Simulation summary

Within r2SCAN+rVV10, RhBiS in P2_13 is found to have a volume of 19 Å³/atom.

SnInF3 in Pnma was studied in optB86b-vdW, where its volume equals 17 Å³/atom.

KAlPH in P3m1 was studied in DFT (r2SCAN), where its volume equals 20 Å³/atom.

Pd8Ba3 in P-4m2 was studied in DFT (r2SCAN), where its volume equals 22 Å³/atom.

IrTe2 in C2/m was studied in DFT (r2SCAN), where its volume equals 24 Å³/atom. As measured, IrTe2 (C2) has a volume of 23.77 Å³/atom (100 K, diffraction).

Within DFT (r2SCAN), MgYGeH in P-6m2 is found to have a volume of 17 Å³/atom.

Al2Mg2O5 in P-3m1 was studied in DFT (r2SCAN), where its volume equals 10 Å³/atom.

Ba2AlSbO6 in Fm-3m was studied in DFT (r2SCAN), where its volume equals 13 Å³/atom.

Within vdW-DF3-opt2, CsAs4O6I in P6/mmm is found to have a volume of 20 Å³/atom.

AlGa in P3m1 was studied in DFT (r2SCAN), where its volume equals 17 Å³/atom.

Tl2NaPO4 in P2_1/m was studied in DFT (r2SCAN), where its volume equals 16 Å³/atom.

Within r2SCAN+rVV10, Pb3Ca in Pm-3m is found to have a volume of 29 Å³/atom. Measurements on it find a volume of 29.25 Å³/atom (diffraction).

Within DFT (r2SCAN), Au2Ru3Hf4Na in P4/mmm is found to have a volume of 18 Å³/atom.

Within vdW-DF-cx, AcTlOF2 in P4/nmm is found to have a volume of 19 Å³/atom.

Within r2SCAN+rVV10, CsScTe2 in P63/mmc is found to have a volume of 35 Å³/atom.

Ir4Ca3Ge4 in I-43m was studied in r2SCAN+rVV10, where its volume equals 20 Å³/atom.

Within DFT-PBE, Rh5ZrKAs2 in P4/mmm is found to have a volume of 19 Å³/atom.

Within DFT (r2SCAN), SnScBaSe in Cmcm is found to have a volume of 30 Å³/atom.

Within DFT (r2SCAN), Ni2ErTb2 in C2/m is found to have a volume of 22 Å³/atom.

Within r2SCAN+rVV10, PbCs4Cl6 in R-3c is found to have a volume of 37 Å³/atom.

Within DFT (r2SCAN), BiKO3 in R-3 is found to have a volume of 17 Å³/atom.

ZrNF in P4/nmm was studied in HSE06+D3, where its volume equals 13 Å³/atom.

Within DFT (r2SCAN), Ni2SrRaSi2 in C222_1 is found to have a volume of 24 Å³/atom.

GaY2I2 in R-3m was studied in optB86b-vdW, where its volume equals 32 Å³/atom.

Within HSE06+D3, BiCl3 in R-3 is found to have a volume of 30 Å³/atom. As measured, BiCl3 (Pna21) has a volume of 27.58 Å³/atom (diffraction).

NiNdBN in P4/nmm was studied in DFT (r2SCAN), where its volume equals 12 Å³/atom.

Ni4SmGe in Cmmm was studied in DFT (r2SCAN), where its volume equals 14 Å³/atom.

NaCoS2 in P-3m1 was studied in r2SCAN+rVV10, where its volume equals 16 Å³/atom.

CuTmAs2 in I4/mmm was studied in DFT (r2SCAN), where its volume equals 18 Å³/atom. In experiments on CuTmAs2 (P4/nmm), the volume is 18.15 Å³/atom (295 K, diffraction).

Within DFT (r2SCAN), K2NiF6 in Fm-3m (no spin) is found to have a volume of 14 Å³/atom.

ZrMg2 in I4/mmm was studied in DFT-PBEsol, where its volume equals 22 Å³/atom.

Sc2AgNaO4 in P6_3/mmc was studied in DFT (r2SCAN), where its volume equals 13 Å³/atom.